First-principles data

crystal	symmetry	case	measured	method	remark	result
L12 TiIr₃	Pm-3m, No. 221	(001) in-plane biaxial strain of +2%	-	LDA	-	lowest zone-center optical phonon frequency (negative if imaginary) 125.2 1/cm
RbLi2BiBr6	R-3	-	-	GGA-PBEsol	-	volume per atom 34.1 Å³/atom
trigonal In₄Al₂AsSb₅	P3m1, No. 156	-	-	HISS	-	electron effective mass m* 0.08 m_e
rhombohedral CsYIn₂Br₆	R3, No. 146	-	-	HSE06	-	theoretical E_g 3.98 eV
rhombohedral ordered MgS₀.₂₅Te₀.₇₅	R3m, No. 160	-	-	vdW-DF-cx	-	theoretical E_g 1.89 eV
tetragonal CdSiN₂	I-42d, No. 122	(001) in-plane biaxial strain of +2.4%	-	HSE06	without LO-TO splitting	top zone-centre optical mode 916 1/cm
trigonal HfV₂Rh₉	P-3m1, No. 164	+1.6% equibiaxial strain in (0001), other strain components zero	-	GGA-PBEsol	without LO-TO splitting	top zone-centre optical mode 253 1/cm
CaZnOTe	P63mc	-	-	GGA-PBEsol	-	lowest zone-center optical phonon frequency (negative if imaginary) 41.43 1/cm; orientationally averaged electronic relative permittivity ε_r,∞ 6.526; zero-frequency electronic refractive index (directional average) 2.554
T′-La₂PdO₄	I4/mmm, No. 139	same cell size and shape as La₂CuO₄	-	r²SCAN	-	density of states within about 0.2 eV of the Fermi energy 0.422 states/eV per atom
trigonal HfZr₂TaN₄	P3m1, No. 156	-	-	GGA-PBEsol	without LO-TO splitting	top zone-centre optical mode 665 1/cm
cubic TaMn₄Ru	F-43m, No. 216	(111) in-plane biaxial strain of -2%	-	r²SCAN	-	volume per atom 11.9 Å³/atom
MgTaZn	P4/nmm	-	-	SOGGA11	-	density of states within about 0.2 eV of the Fermi energy 0.541 states/eV per atom
orthorhombic CoPdSi₂	Pmc2₁, No. 26	same cell size and shape as IrPdSi₂	-	HSE06	-	density of states within about 0.2 eV of the Fermi energy 0.127 states/eV per atom
MgLaPd2Si	I-4m2	-	-	GGA-PBEsol	-	(ρλ)_ab 11.18 10⁻¹⁶ Ω m²; c-axis resistivity–mean free path product 29.29 10⁻¹⁶ Ω m²; Poisson's ratio from the Hill-averaged bulk and shear moduli 0.450; polycrystalline longitudinal elastic wave velocity v_l 4.090 km s⁻¹; shear sound speed (polycrystalline) 1.231 km s⁻¹; elastic Debye temperature θ_D 155.6 K
monoclinic Sr₂SiS₄	P2₁/m, No. 11	-	band gap = 4.35 eV (monoclinic P21/m, powder, diffuse reflectance)	HSE06	-	theoretical lowest direct bandgap 4.162 eV
rhombohedral HgZn₄STe₄	R3m, No. 160	+1% strain along the [1-100] axis, no transverse cell relaxation	-	GGA-PBEsol	-	strain energy 0.633 meV per atom; σ_uniaxial (tensile > 0) 0.755 GPa
monoclinic Cs₄H₄S₂TeSe	Cm, No. 8	-	-	evGW0@r²SCAN	-	theoretical E_g 5.32 eV
orthorhombic MnGeO₃	Pmma, No. 51	-	-	PBEsol+DMFT	not the ground state	largest local d moment surviving at long times in the paramagnet 4.821 Bohr magnetons; highest instantaneous on-site magnetic moment of the d electrons 4.840 Bohr magnetons
In4AuSb5	Imm2	-	-	GGA-PBEsol	-	volume per atom 33.4 Å³/atom
rhombohedral Ba₂AuN	R3m, No. 160	-	-	GGA-PBEsol	-	second-order elastic constant C13 29.67 GPa; second-order elastic constant C33 83.29 GPa; second-order elastic constant C44 22.62 GPa; Poisson's ratio from the Hill-averaged bulk and shear moduli 0.324; polycrystalline longitudinal elastic wave velocity v_l 2.928 km s⁻¹; shear sound speed (polycrystalline) 1.495 km s⁻¹
Sn3SiCGe3	Amm2	-	-	mBEEF	-	theoretical E_g 0.00 eV
tetragonal ordered Ta₀.₃₇₅Nb₀.₆₂₅	P4/mmm, No. 123	-	-	r²SCAN	-	ρ_ph(300 K) in the ab plane 20.21 μΩ cm; 300 K lattice-scattering resistivity along c 22.14 μΩ cm; λ 1.319; mean free path l_e of conduction electrons at room temperature 2.390 nm
cubic SnTe	-	+1% uniaxial deformation along [110]	unstrained SnTe (Fm-3m): volume = 31.11 Å³/atom (diffraction)	r²SCAN	-	volume per atom 32.4 Å³/atom
tetragonal La₂ScRhZn₂	I4/mmm, No. 139	-	-	r²SCAN+D3(BJ)	-	theoretical E_g 0.00 eV